{"formula": "LiMg2Pt", "sg": "R-3m, rhombohedral", "case": "palladium-on-platinum substitution, biaxial ε∥ = +2% on (111), 12.5% Pd", "xc": "revPBE", "density of states within about 0.4 eV of the Fermi level [states/eV per atom]": 0.362}
{"formula": "Mg2SnSiN4", "sg": "I-4, tetragonal", "case": "neutral vacancy on the magnesium sublattice (site 2 of 2), supercell size: 40 atoms", "xc": "DFT (PBE)", "net spin moment of the cell [μB]": 2, "largest spin moment on one atom [μB]": 0.233}
{"formula": "mitrofanovite Pt3Te4", "sg": "R-3m", "case": "(10-11) surface, 10.4 Å film", "xc": "DFT (r2SCAN)", "density of states within about 0.2 eV of the Fermi level [states/eV per atom]": 0.494}
{"formula": "ZnGeBr6", "sg": "R3, rhombohedral", "case": "two-dimensional crystal, 5L", "xc": "HSE06@PBE", "calculated band gap [eV]": 2.31}
{"formula": "Fe", "case": "(111) slab, ~8 Å thick", "xc": "DFT-LDA", "calculated band gap [eV]": 0.00}
{"formula": "Sc2InGaO6", "sg": "R3, rhombohedral", "xc": "DFT (PBEsol)", "remark": "doubtful: it includes the strain energy of another functional's geometry", "energy of formation [eV per atom]": -2.66}
{"formula": "cubic Laves phase TaCo2", "case": "manganese-on-cobalt substitution, site fraction 1/16", "xc": "DFT (PBE)", "density of states within about 0.4 eV of the Fermi level [states/eV per atom]": 1.405, "spin polarisation near the Fermi level [%]": -11.64, "largest spin moment on one atom [μB]": 1.770}
{"formula": "CdZn5O6", "sg": "P3m1, trigonal", "case": "iron-on-zinc substitution (site 1 of 5), site fraction 1/15", "xc": "DFT (r2SCAN)", "remark": "doubtful: the moment doesn't fit the electron count, so bands are partly filled on this k-mesh", "net spin moment of the cell [μB]": 4.6, "largest spin moment on one atom [μB]": 3.591}
{"formula": "ordered In0.5Ga0.5Te", "sg": "P-6m2, hexagonal", "xc": "vdW-DF-C09", "volume [Å³ per atom]": 32.7}
{"formula": "ordered In0.5Ga0.5N", "sg": "Pmn2_1, orthorhombic", "xc": "DFT (PBE)", "calculated smallest direct gap [eV]": 0.311, "measured": "In0.5Ga0.5N (alloy, wurtzite, P63mc): band gap = 1.75 eV (film, 295 K, optical absorption)"}
{"formula": "Mg4AsBr3Cl2", "sg": "P-62m, hexagonal", "case": "copper-on-magnesium substitution (next to 2 As and 3 Br), x_Cu = 6.25%", "xc": "DFT (PBEsol)", "remark": "doubtful: the cell's symmetry or starting geometry may have kept it from a lower structure", "largest spin moment on one atom [μB]": 0.249}
{"formula": "zinc-blende GaN", "case": "(110) face, d_slab = 6.4 Å", "xc": "PBEsol+D3(BJ)", "electron affinity [eV]": 4.33, "measured": "GaN (P63mc): electron affinity = 4.06 eV (approximate)"}
{"formula": "LaCu2Sn2", "sg": "P4/nmm", "case": "(100) surface, 4.5 Å film", "xc": "PET-OMat-S (machine-learned potential)", "surface energy [J/m²]": 0.85}
{"formula": "InAlAsSb", "sg": "R3m, rhombohedral", "case": "neutral vacancy on the aluminum sublattice, 28-atom supercell, referenced to the pure elements", "xc": "DFT (PBEsol)", "defect formation energy [eV]": 0.95}
{"formula": "diamond cubic Sn", "case": "phosphorus at a substitutional site, site fraction 1/32", "xc": "LAK", "density of states within about 0.4 eV of the Fermi level [states/eV per atom]": 0.115}
{"formula": "Bi2Sb4Te9", "sg": "Cm, monoclinic", "case": "two-dimensional crystal, 2L", "xc": "r2SCAN+D3(BJ)", "calculated band gap [eV]": 0.70}